Computed values

GeSb2Se2Te2 [R3m], sheet, 1 layer | rev-vdW-DF2 (remark: doubtful) | ionization energy: 5.3 eV
(0001) β-germanium nitride surface, t_film = 6.2 Å | revPBE+D3(BJ) | ionization energy: 5.9 eV
cadmium zinc sulfide (CdZnS2) [R3m], (11-20) slab, t_film = 5.9 Å | r²SCAN | ionization energy: 6.2 eV
Ga5P4As [Imm2], (100) surface, 5.9 Å film | HSE06@PBE | ionization energy: 5.7 eV
GeTiO4 [P-421m], (100) surface, 9.1 Å film | GGA-PBE | ionization energy: 7.9 eV
antimony trisulfide (Sb2S3) [C2/m], two-dimensional crystal, 1-layer | PBEsol+D3 | ionization energy: 6.0 eV
Ge2SSe [Pmc21], two-dimensional crystal, 3-layer | LDA (remark: doubtful) | ionization energy: 4.7 eV; vs measured: Ge2SSe (alloy, Pnma): ionisation energy = 5.6 eV (XPS)
Cd2PCl [P3m1], (11-20) surface, 6.4 Å film | GGA-PBEsol | ionization energy: 5.4 eV
magnesium cadmium sulfide (Mg4CdS5) [I-4m2], (1 0 0) slab, t_film = 4.0 Å | PW91 | ionization energy: 6.2 eV
(11-20) CuPt-ordered AlGaAs2 surface, t_film = 8.0 Å | GGA-PBEsol | ionization energy: 5.2 eV
(1 0 0) Pb4SSe2Te surface [C2/m], t_film = 21.3 Å | GGA-PBE | ionization energy: 5.1 eV
Ga2CO [R3m], (11-20) surface, 6.6 Å film | r²SCAN | ionization energy: 5.3 eV
SbAsP2 [P1], two-dimensional crystal, 2-layer | PBE+D3 (remark: doubtful) | ionization energy: 3.8 eV
(10-10) h-magnesium oxide surface, t_film = 12.1 Å | LDA | ionization energy: 5.6 eV; vs measured: MgO (Fm-3m): ionisation energy = 6.7 eV (MIES)
(11-20) NiAs2O6 surface [P-31m], t_film = 7.3 Å | GGA-PBE | ionization energy: 6.9 eV
(11-20) wurtzite zinc sulfide surface, t_film = 11.3 Å | HSE06@PBE | ionization energy: 7.0 eV; vs measured: ZnS (phase not stated): ionisation energy = 7.5 eV (photothreshold)